Simulation summary

Crystal, Symmetry, System, Method, Remark, Volume [A^3/atom], experiment
InGeI2Br, Cm, -, r²SCAN, -, 36.8, -
trigonal BGa3P3Sb, P3m1, -, r²SCAN, -, 19.9, -
triclinic ZnHgC4N4Se3S, P1, -, r²SCAN, -, 21.9, -
cubic antiperovskite Sr3GeO, -, -, LDA, -, 24.2, Sr3GeO (Pnma): volume 25.73 Å³/atom (diffraction)
tetragonal SnO2, I4/m, -, HSE, -, 15.0, SnO2 (P42/mnm): volume 11.92 Å³/atom (diffraction)
AlClI2, P1, -, HSE06+D3(BJ), -, 30.3, -
AgCu5, Cmmm, -, GGA-PBEsol, -, 12.2, -
cubic MgHf3N4, Pm-3m, -, HISS, -, 11.2, -
orthorhombic Mg2CdSc6Ga3, Cmmm, -, HSE, -, 20.5, -
orthorhombic Sr4ZnCd, Cmmm, -, PET-MAD-S 1.6 (machine-learned potential), -, 39.1, -
tetragonal ZrTi2N3, P4/nmm, -, HSE, -, 10.3, -
orthorhombic TaMo3, Immm, -, HSE, -, 16.0, -
ZnRhCuSi, F-43m, -, PET-MAD-S 1.6 (machine-learned potential), -, 12.7, -
monoclinic Cs3RbAu2As2, Pm, -, GGA-PBEsol, -, 34.3, -
monoclinic CaMg3Se4, Cm, at 2 GPa, HSE, -, 25.4, -
B2NP, Pmn21, at 12 GPa, GFN1-xTB (tight binding), -, 8.4, -
tetragonal Y5Ag, P4/mmm, -, LDA, -, 27.1, -
GaCl2I, C2/m, -, r2SCAN+rVV10, doubtful: it relaxed to a cell whose proportions differ from the given one's by over 8%, 33.6, -
tetragonal K2CdO2, I4/mmm, -, r²SCAN, -, 21.3, K2CdO2 (Pbcn): volume 19.20 Å³/atom (diffraction)
tetragonal K3H2F, I4/mmm, -, GGA-PBEsol, -, 20.5, -
hexagonal Zr3AgAl3Si2, P-62m, -, r²SCAN, -, 17.3, -
rhombohedral Yb2BiTe, R-3m, -, r²SCAN, doubtful: it relaxed to a cell whose proportions differ from the given one's by over 8%, 31.8, -
orthorhombic Sn4SiGe5, Imm2, -2% biaxial strain in the (010) plane, HSE, -, 26.4, -
monoclinic In2Ga2S2TeSe, Pm, -, PBEsol0, -, 24.9, -